First-principles data

Compound	Symmetry	Case	Functional	Remark	Result	expt.
MnFe₅Se₆	P3̄m1	+1.2% equibiaxial strain in (0001)	LDA	-	volume 14 Å³ per atom	-
TaMoN2	P-3m1	on the lattice of VMoN2	LDA	-	computed band gap 0.0 eV	-
LaMnSbO	P4/nmm	fixed LaZnSbO cell	PBE	-	density of states within about 0.2 eV of the Fermi level 0.612 states/eV per atom; spin polarisation near the Fermi level -14.93 %; largest spin moment on one atom 3.565 μB	unstrained LaMnSbO (P4/nmm): ordered moment 3.45 μB (for Mn, 1.5 K, neutron powder diffraction)
K3RbSeTe4	Ima2	-	PBE	doubtful	hole mass (harmonic mean over directions) 3.010 m_e	-
V₄CN₃	Pm3̄m	-	LDA	-	computed band gap 0.0 eV	-
KInSe₂	I4̄2d	-	SevenNet-0 (machine-learned potential)	-	volume 34 Å³ per atom	KInSe2 (C2/c): volume 31.17 Å³/atom (diffraction)
TiMoN	Imma	-	r²SCAN	doubtful: the average over energy may be far from the value at the Fermi level itself, and can even change the other way	density of states within about 0.4 eV of the Fermi level 0.558 states/eV per atom	-
In2GaN2As	Imm2	-	PBEsol	-	lowest optical phonon at the zone centre (negative if imaginary) 84.32 cm⁻¹	-